{"formula": "ScAlN2", "sg": "P3m1", "case": "+2.4% biaxial strain in the (0001) plane, other dimensions held", "xc": "PBEsol", "wavenumber of the lowest-lying optical phonon at the Brillouin zone centre (negative if imaginary) [1/cm]": 216.3}
{"formula": "AlBNAs", "sg": "No. 160", "xc": "PET-OMAD-S (machine-learned potential)", "wavenumber of the lowest-lying optical phonon at the Brillouin zone centre (negative if imaginary) [1/cm]": 150.1}
{"formula": "rocksalt strontium monoselenide", "sg": "No. 225", "xc": "LDA", "shear modulus (VRH average) [GPa]": 31.50, "aggregate Young's modulus Y (VRH) [GPa]": 78.13, "elastic modulus C11 [GPa]": 119.8, "elastic modulus C12 [GPa]": 15.23, "elastic modulus C44 [GPa]": 22.15}
{"formula": "hcp elemental magnesium", "sg": "No. 194", "xc": "PET-OMAD-S (machine-learned potential)", "shear modulus (VRH average) [GPa]": 19.65, "aggregate Young's modulus Y (VRH) [GPa]": 49.76, "elastic modulus C11 [GPa]": 62.86, "elastic modulus C12 [GPa]": 25.17, "elastic modulus C13 [GPa]": 18.92, "elastic modulus C33 [GPa]": 67.69, "experiment": "shear modulus = 16.5 GPa (hcp), Young's modulus = 45 GPa (hexagonal), C11 = 58.6 GPa (single crystal), C12 = 25.9 GPa, C13 = 20.8 GPa (single crystal), C33 = 61.64 GPa (single crystal, 298 K, adiabatic, ultrasonic pulse)"}
{"formula": "CsCl-type IrAl", "case": "under 4 GPa pressure", "xc": "PBEsol", "remark": "doubtful", "D(E) averaged from about 0.2 eV below to about 0.2 eV above EF [states/eV per atom]": 0.222, "mean Fermi velocity ⟨vF⟩ [10⁵ m/s]": 4.039}
{"formula": "cadmium cobalt germanide (CdCo₂Ge)", "sg": "No. 225", "xc": "SCAN", "atomic volume [Å^3/atom]": 13.3}
{"formula": "wurtzite ZnO", "sg": "P63mc", "case": "-1.5% biaxial strain in the (0001) plane", "xc": "PBEsol", "elastic modulus C33 [GPa]": 246.9, "elastic modulus C44 [GPa]": 32.42, "strain energy [meV/atom]": 4.299, "mean biaxial stress (tension positive) [GPa]": -3.213, "νH": 0.387, "vL (polycrystal) [km/s]": 5.962, "experiment": "unstrained ZnO (hexagonal, P63mc): C44 = 42.5 GPa (single crystal, 293 K); unstrained ZnO (wurtzite, P63mc): Poisson's ratio = 0.35 (single crystal, average computed from measured stiffnesses); unstrained ZnO (zincite, P63mc): C33 = 210.9 GPa (single crystal, 298 K), longitudinal speed of sound = 6.4 km/s"}
{"formula": "ordered In₀.₅Al₀.₅P", "sg": "No. 115", "case": "biaxially strained by +0.8% in the (100) plane", "xc": "GW (G0W0@PBEsol)", "calculated smallest direct gap [eV]": 2.298, "experiment": "In0.5Al0.5P (alloy, F-43m): smallest direct gap = 2.69 eV (film, 5 K)"}
{"formula": "GaAl₂P₂Sb", "sg": "No. 8", "xc": "PBEsol+D3", "remark": "doubtful", "hole effective mass (harmonic mean over directions) [m_0]": 0.384}
{"formula": "titanium tungsten silicide (TiWSi)", "sg": "No. 156", "xc": "r²SCAN", "atomic volume [Å^3/atom]": 16.0}
{"formula": "ordered Sc₀.₇₅Al₀.₂₅N", "sg": "No. 139", "xc": "PBE", "calculated VBM–CBM gap [eV]": 0.33}
{"formula": "sinoite (disilicon dinitride oxide)", "case": "under 6 GPa pressure", "xc": "PBEsol", "largest O–ligand distance in the first coordination shell [Å]": 1.627, "ΔV/V0 [%]": -5.288}